{"formula": "tetragonal RuO₂", "sg": "P4₂/mnm, No. 136", "case": "at p = 3 GPa", "measured": "RuO2 (tetragonal, P42/mnm) at ambient pressure: density 6970 kg/m³ (298 K); RuO2 (tetragonal, TiO2 type, P42/mnm) at ambient pressure: a = 4.519, c = 3.116 Å", "xc": "PBE", "unit-cell edge length a [Å]": 4.503, "lattice constant c [Å]": 3.115, "volumetric mass density [g/cm3]": 6.998, "mean nearest-neighbour distance [Å]": 1.947, "d_min(O–first shell) [Å]": 1.947, "longest center-to-vertex distance in the O coordination polyhedron [Å]": 1.989}
{"formula": "AlIn3O6", "sg": "R3", "case": "R3 order with 50% unlike pairs", "xc": "r²SCAN", "unit-cell edge length a [Å]": 5.334, "lattice constant c [Å]": 14.08, "volumetric mass density [g/cm3]": 6.711, "mean nearest-neighbour distance [Å]": 1.994}
{"formula": "tetragonal Sr₃Co₂O₅Cl₂", "sg": "I4/mmm, No. 139", "case": "under uniaxial strain of -0.75% in the [110] direction", "measured": "unstrained Sr3Co2O5Cl2 (I4/mmm): a = 3.914, c = 24.01 Å (diffraction)", "xc": "PBE+D3(BJ)", "unit-cell edge length a [Å]": 3.824, "lattice constant c [Å]": 24.21, "volumetric mass density [g/cm3]": 4.986, "mean nearest-neighbour distance [Å]": 2.241, "d_min(Co–first shell) [Å]": 1.842, "longest center-to-vertex distance in the Co coordination polyhedron [Å]": 1.929}
{"formula": "rhombohedral Zn₅Se₂Te₃", "sg": "R3m, No. 160", "case": "biaxially strained by -3.6% in the (0001) plane", "xc": "PBEsol", "unit-cell edge length a [Å]": 4.027, "lattice constant c [Å]": 52.25, "volumetric mass density [g/cm3]": 5.890, "mean nearest-neighbour distance [Å]": 2.495, "d_min(Te–first shell) [Å]": 2.551, "longest center-to-vertex distance in the Te coordination polyhedron [Å]": 2.618}
{"formula": "hexagonal W₆MoN₇", "sg": "P6̄m2, No. 187", "case": "biaxially strained by +1% in the (112̄0) plane", "xc": "PBEsol", "unit-cell edge length a [Å]": 2.859, "lattice constant c [Å]": 20.29, "volumetric mass density [g/cm3]": 15.12, "mean nearest-neighbour distance [Å]": 2.176, "d_min(N–first shell) [Å]": 2.142, "longest center-to-vertex distance in the N coordination polyhedron [Å]": 2.241}
{"formula": "monoclinic Pt₂Ni₂GeSi₃", "sg": "Pm, No. 6", "xc": "PBE", "unit-cell edge length a [Å]": 5.388, "cell parameter along the b axis [Å]": 3.532, "lattice constant c [Å]": 5.980, "volumetric mass density [g/cm3]": 9.696, "mean nearest-neighbour distance [Å]": 2.371, "interaxial angle β in the conventional cell [degrees]": 90.24}
{"formula": "orthorhombic W₅GeSi₂", "sg": "Ima2, No. 46", "xc": "PBEsol", "unit-cell edge length a [Å]": 4.948, "cell parameter along the b axis [Å]": 9.659, "lattice constant c [Å]": 9.672, "volumetric mass density [g/cm3]": 15.06, "mean nearest-neighbour distance [Å]": 2.515, "d_min(W–first shell) [Å]": 2.474}
{"formula": "trigonal Pd₃AgCuIn", "sg": "P3m1, No. 156", "xc": "PBEsol", "unit-cell edge length a [Å]": 4.408, "lattice constant c [Å]": 5.425, "volumetric mass density [g/cm3]": 11.01, "mean nearest-neighbour distance [Å]": 2.657}